Simulation summary

With optB88-vdW, we obtain for ideal beta-cristobalite GeO2 (space group Fd-3m, #227) a volume per atom of 21.4 Å3/atom. In the lab, GeO2 (P42/mnm) shows a volume of 9.26 Å³/atom (diffraction).

Calculations on NbCo2Al (space group P4/mmm, #123) with LDA yield a volume per atom of 12.2 Å3/atom.

Calculations on Al2NP (space group R3m, #160) (ε_[1-100] = -1%, uniaxial) with PET-MAD-S 1.6 (machine-learned potential) yield a volume per atom of 14.8 Å3/atom.

With PBEsol, we obtain for Gd2SiMoO8 (space group I-4, #82) ((001) biaxial strain, ε = +0.75%) a volume per atom of 11.9 Å3/atom.